Ga<sub>2</sub>NAs (Cm), (001) in-plane biaxial strain of -0.5% by DFT-PBEsol -> density of states within about 0.4 eV of the Fermi energy 0.091 states/eV per atom, ΔE vs. the undeformed cell 0.450 meV atom⁻¹, average in-plane normal stress (+ tensile, − compressive) -0.858 GPa
Zn<sub>3</sub>SSe<sub>2</sub> (Cmc2<sub>1</sub>), (100) in-plane biaxial strain of -1.5% by DFT-PBEsol -> CBM effective mass 0.12 m_0
NaCoF<sub>4</sub> (Cmmm), (001) in-plane biaxial strain of -0.5% by DFT-PBE -> calculated band-gap energy 0.76 eV
PI<sub>3</sub> (R-3), -0.5% [1-100] uniaxial strain by DFT-HSE06 -> calculated minimum direct energy gap 2.866 eV
EuTe (Fm-3m) by PET-OMat-S (machine-learned potential) -> modulus of rigidity (Hill average) 22.35 GPa, Hill-averaged Young's modulus 55.29 GPa, elastic modulus C<sub>11</sub> 89.01 GPa, elastic modulus C<sub>12</sub> 8.02 GPa, elastic modulus C<sub>44</sub> 14.68 GPa, Hill-averaged Poisson ratio 0.237 [lab value: C11 93.6 GPa (single crystal, 77.6 K, ultrasonic velocities), C12 6.7 GPa (single crystal, 77.6 K, ultrasonic velocities), C44 16.3 GPa (77.6 K)]
wurtzite BeO (P6<sub>3</sub>mc), (10-10) in-plane biaxial strain of +2.4% by DFT-HSE06 -> calculated band-gap energy 8.98 eV [lab value: unstrained BeO (P63mc): band gap 10.6 eV]
La2Ru3Pt3B4 (P6/mmm) by DFT-PBEsol -> volume 13.8 Å³ per atom
Y<sub>3</sub>MnCo (Pnnm) by DFT-PBE -> a 9.224 Å, lattice parameter b 12.05 Å, lattice constant c 4.211 Å